{"formula": "trigonal Sr₂SeH₂", "sg": "No. 164", "xc": "GGA-PBEsol", "remark": "without LO-TO splitting", "highest-frequency Γ mode without LO–TO splitting [cm^-1]": 860}
{"formula": "tetragonal In₃Fe", "sg": "No. 136", "xc": "PET-OMat-S (machine-learned potential)", "formation energy per atom [eV atom⁻¹]": 0.04}
{"formula": "orthorhombic Zn₂Y", "sg": "No. 74", "xc": "SevenNet-0 (machine-learned potential)", "bulk modulus B0 [GPa]": 62}
{"formula": "tetragonal SnAg₂MgTe₄", "sg": "No. 121", "xc": "MS0", "remark": "doubtful: it includes the strain energy of another functional's geometry", "formation energy per atom [eV atom⁻¹]": -0.35}
{"formula": "1T-NbTe2", "sg": "P-3m1", "case": "-1.5% uniaxial strain along [1-100]", "xc": "rev-vdW-DF2", "remark": "without LO-TO splitting", "highest-frequency Γ mode without LO–TO splitting [cm^-1]": 254, "measured": "unstrained NbTe2 (monoclinic distorted 1T, C2/m): highest zone-centre phonon 254.1 cm⁻¹ (Raman spectroscopy)"}
{"formula": "monoclinic TaSi₄GeC₄", "sg": "No. 8", "xc": "GFN1-xTB (tight binding)", "density of states within about 0.2 eV of the Fermi energy [states/eV per atom]": 0.262}
{"formula": "trigonal GaSnAgF₆", "sg": "No. 149", "case": "-3% (112̄0) biaxial strain, out-of-plane dimension fixed", "xc": "DFT-LDA", "E(ε) − E(0) [meV/atom]": 11.41, "mean in-plane stress (negative in compression) [GPa]": -4.266}
{"formula": "tetragonal GaMnV", "sg": "No. 107", "xc": "PET-OMat-S (machine-learned potential)", "volume [Å3/atom]": 12.9}
{"formula": "rhombohedral Bi₃Al₃KCs₂H₃", "sg": "No. 146", "xc": "GGA-PBEsol", "formation energy per atom [eV atom⁻¹]": -0.27}
{"formula": "Pb5S4Se", "sg": "I4/mmm", "xc": "r2SCAN meta-GGA", "volume [Å3/atom]": 27.2}
{"formula": "tetragonal magnesium gallium selenide", "sg": "No. 111", "xc": "PBEsol+D3(BJ)-ATM", "remark": "without LO-TO splitting", "highest-frequency Γ mode without LO–TO splitting [cm^-1]": 316}
{"formula": "cubic ordered Mg₀.₇₅Zn₀.₂₅Se", "sg": "No. 215", "xc": "PET-OMAD-S (machine-learned potential)", "volume [Å3/atom]": 25.2}